Calculations on covellite CuS with PBEsol yield a density of 4.86 g/cc and a D(E<sub>F</sub>) of 0.28 per eV per atom. As measured, CuS (P63/mmc) has a density of 4.6 g/cm³ (covellite).

Calculations on Li<sub>2</sub>Cr<sub>3</sub>WO<sub>8</sub> (Cc) with r²SCAN+U (remark: the magnetic order is undecided) yield a site magnetic moment (max.) of 2.41 μ_B, a saturation magnetic polarisation J<sub>s</sub> of 0.33 T and an energy by which FM order is favored over the best competing order of -17 meV per magnetic atom.

Calculations on Na<sub>2</sub>CuAs (Cmcm) with PBE yield an average volume per atom of 21.4 Å³/atom.

Calculations on ZrTa2Os2Ir (Cmmm) with r2SCAN yield a density of 17.19 g/cc, an energy relative to the most stable decomposition products of 164 meV per atom, a cohesive energy of the solid of 7.93 eV per atom and a D(E<sub>F</sub>) of 0.84 per eV per atom.

Calculations on WIrGa (F-43m) with r²SCAN+D4 yield a magnetic moment of 0.00 μB/atom.

With PBE, we obtain for Cs<sub>3</sub>NbPb<sub>2</sub>Sn<sub>3</sub> (Cmcm) a ΔE<sub>f</sub> of -0.17 eV per atom.

With G0W0@r²SCAN (with r²SCAN's spin-orbit coupling added), we obtain for K<sub>2</sub>PtBr<sub>6</sub> (I4/m) a lowest direct bandgap relative to the fundamental bandgap (one-shot GW with spin-orbit interaction) of 0.05 eV.

With r²SCAN+rVV10, we obtain for LiCa<sub>2</sub>P (P6<sub>3</sub>/mmc) a ΔE<sub>f</sub> of -0.81 eV per atom.

With r²SCAN+D4, we obtain for (C4N2Cl4)(Cl2)2 (P-1) a computed band-gap energy of 2.68 eV.

With PBE, we obtain for GaHf<sub>4</sub>Se<sub>4</sub>S<sub>4</sub> (F-43m) a density of 6.58 g/cc, an energy relative to the most stable decomposition products of 82 meV per atom, a cohesive energy of the solid of 5.19 eV per atom and a D(E<sub>F</sub>) of 0.45 per eV per atom.

With DD-r²SCANH with spin-orbit coupling, we obtain for LaYV<sub>2</sub>O<sub>8</sub> (I-4m2) a computed band-gap energy of 5.60 eV.

Calculations on YAuO<sub>2</sub> (P6<sub>3</sub>/mmc) with HSE06 yield a computed smallest direct band-gap energy E<sub>g</sub>,dir of 3.64 eV, a density of 8.02 g/cc and an energy relative to the most stable decomposition products of 30 meV per atom.

With r²SCAN+rVV10, we obtain for Rb2NiF6 (Fm-3m) a G-modulus of 11 GPa and a modulus of elasticity of 30 GPa.

Calculations on tetragonal CsAgCl<sub>2</sub> with HSE06 under pressure (with r²SCAN+rVV10's cells and pressures) yield a HSE06 minimum direct gap deformation potential dE_g^dir/d ln V of -2.16 eV.

Calculations on U4O11 (C2/m) with r²SCAN+U yield a ΔE<sub>f</sub> of -3.26 eV per atom.

Calculations on HfFeAs (Pnma) (no spin) with r2SCAN yield an average volume per atom of 14.7 Å³/atom.

With PBEsol, we obtain for RbAgO (I4/mmm) an average volume per atom of 23.8 Å³/atom. Experimentally, RbAgO (I4/mmm) has a volume of 23.74 Å³/atom (diffraction).

Calculations on CsTl<sub>4</sub>I<sub>5</sub> (R-3m) with r²SCAN+rVV10 yield a density of 6.79 g/cc, an energy relative to the most stable decomposition products of 18 meV per atom and a cohesive energy of the solid of 2.67 eV per atom.

With r2SCAN, we obtain for Mn<sub>2</sub>SiO<sub>4</sub> (Pnma) a computed smallest direct band-gap energy E<sub>g</sub>,dir of 2.28 eV.

Calculations on monoclinic NdO(OH) with r2SCAN yield an average volume per atom of 12.6 Å³/atom.

Calculations on U<sub>5</sub>Co<sub>6</sub>B<sub>2</sub> (P6/mmm) with r2SCAN yield a density of 14.61 g/cc, an energy relative to the most stable decomposition products of 93 meV per atom, a cohesive energy of the solid of 5.38 eV per atom and a D(E<sub>F</sub>) of 0.69 per eV per atom.

Calculations on KPdCrF<sub>6</sub> (C2) with r²SCAN+U yield a magnetic moment of 0.11 μB/atom.

With r2SCAN, we obtain for Cs2LiAl3F12 (R-3m) a density of 3.94 g/cc, an energy relative to the most stable decomposition products of -26 meV per atom and a cohesive energy of the solid of 5.03 eV per atom.

With r2SCAN, we obtain for Li<sub>6</sub>O<sub>3</sub>(O<sub>2</sub>)<sub>5</sub> (Pm) an average volume per atom of 9.6 Å³/atom.

Calculations on ThVB<sub>4</sub> (Cmmm) with PBE yield a site magnetic moment (max.) of 0.17 μ_B, a saturation magnetic polarisation J<sub>s</sub> of 0.00 T, a magnitude of the spin polarization at the Fermi level of 0.0 % and an energy by which FM order is favored over the best competing order of 0.0 meV per magnetic atom.

With r²SCAN+rVV10, we obtain for Pb<sub>4</sub>GdTe<sub>5</sub> (C2/m) a ΔE<sub>f</sub> of -0.67 eV per atom.

Calculations on Ni2MnGa (Fm-3m) with r2SCAN yield a site magnetic moment (max.) of 3.65 μ_B, a saturation magnetic polarisation J<sub>s</sub> of 1.15 T, a magnitude of the spin polarization at the Fermi level of 57 % and an energy by which FM order is favored over the best competing order of 39.6 meV per magnetic atom. Experimentally, it has an ordered moment of 2.74 μB (L2_1, for Mn, extrapolated to 0 K, polarised neutron scattering) and a saturation magnetisation of 0.603 T (Heusler, 290 K).

With r2SCAN, we obtain for Lu<sub>2</sub>AgCuSe<sub>4</sub> (P2/m) an average volume per atom of 22.8 Å³/atom.

Calculations on K<sub>4</sub>LiIO<sub>6</sub> (C2/m) with PBE yield a magnetic moment of 0.00 μB/atom.

With r²SCAN+rVV10, we obtain for ThWO<sub>2</sub>N<sub>2</sub> (I4<sub>1</sub>) a magnetic moment of 0.00 μB/atom.

With r²SCAN+rVV10, we obtain for TlAgSe (Pnma) a G-modulus of 14 GPa and a modulus of elasticity of 39 GPa.

Calculations on AcTh<sub>2</sub>P<sub>2</sub> (I4<sub>1</sub>/amd) with r2SCAN yield an average volume per atom of 30.4 Å³/atom.